Calculated properties

Q: What does DFT-r2SCAN give for Sr2Fe3O8 in #2?
A: The theoretical electronic band gap is 1.1 eV.

Task: estimate the r²SCAN+rVV10 result for distrontium stannate (Sr2SnO4) in #64.
Answer: theoretical electronic band gap 3.7 eV
Experimentally, Sr2SnO4 (Cmce) has an optical gap of 4.6 eV (roughly, at an unstated temperature, by optical absorption).

Task: estimate the DFT-HSE06 result for Pb3MoO6 in #15.
Answer: theoretical electronic band gap 3.1 eV

Task: estimate the HSE06+D3 result for dibismuth triselenide (Bi2Se3) in #166.
Answer: theoretical electronic band gap 0.6 eV
In the lab, Bi2Se3 (R-3m) shows a band gap of 0.3 eV (rhombohedral, single crystal).

Task: estimate the r²SCAN+rVV10 result for Li2HgTl in P4/mmm.
Answer: theoretical electronic band gap 0.0 eV

Task: estimate the DFT-HSE06 result for LaCrTeO6 in #163.
Answer: theoretical electronic band gap 4.5 eV

Q: What does DD-RSH-CAM with spin-orbit coupling give for InAl2F9 in P321?
A: The theoretical electronic band gap is 12.6 eV.

Q: What does r²SCAN+rVV10 give for Cu3AsS4 in #31?
A: The theoretical electronic band gap is 0.2 eV.
As measured, Cu3AsS4 (Pmn21) has a band gap of 1.24 eV.

Q: What does r²SCAN+rVV10 give for 1T-CrTe2 in P-3m1?
A: The theoretical electronic band gap is 0.0 eV.

Task: estimate the DFT-HSE06 result for SrLa4ON4 in I4.
Answer: theoretical electronic band gap 1.5 eV

Q: What does HSE06+D3 give for Te2SeO7 in Pmn21?
A: The theoretical electronic band gap is 4.6 eV.

Q: What does DD-r²SCANH with spin-orbit coupling give for NaPtGaO4 in Imma?
A: The theoretical electronic band gap is 4.2 eV.

Q: What does DFT-HSE06 give for CsTaSBr4 in #5?
A: The theoretical electronic band gap is 3.2 eV.

Q: What does DFT-HSE06 give for Tl2Hg3Se4 in #15?
A: The theoretical electronic band gap is 1.8 eV.
Measurements on it find an optical gap of 1.57 eV (at an unstated temperature).

Q: What does DFT-HSE06 give for Sr3Nd4O9 in #9 (remark: 4f levels left out)?
A: The theoretical electronic band gap is 5.4 eV.

Task: estimate the DFT-HSE06 result for manganese bismuth selenide (Bi2MnSe4) in #12.
Answer: theoretical electronic band gap 1.5 eV

Q: What does r²SCAN+rVV10 give for In2SiS3 in #2?
A: The theoretical electronic band gap is 1.5 eV.

Task: estimate the r²SCAN+D4 result for BiAuSe in #29.
Answer: theoretical electronic band gap 0.3 eV

Q: What does DFT-r2SCAN give for AgCuS3 in #15?
A: The theoretical electronic band gap is 0.0 eV.

Task: estimate the G0W0 with spin-orbit coupling result for ordered In0.75Al1.25O3 in #230.
Answer: theoretical electronic band gap 5.0 eV

Q: What does HSEsol give for IGZO (ZnInGaO4) in #160?
A: The theoretical electronic band gap is 3.1 eV.
In the lab, ZnInGaO4 (phase not stated) shows a band gap of 3.4 eV.

Task: estimate the r²SCAN+rVV10 result for HoFe2Ge2 in #139 (remark: 4f levels left out).
Answer: theoretical electronic band gap 0.0 eV
In experiments on it, the band gap is 0 eV (metallic, no gap).

Task: estimate the DD-RSH-CAM with spin-orbit coupling result for SrMg3SnN4 in #8.
Answer: theoretical electronic band gap 2.5 eV

Q: What does HSEsol give for Cs2SnP2 in #72?
A: The theoretical electronic band gap is 2.1 eV.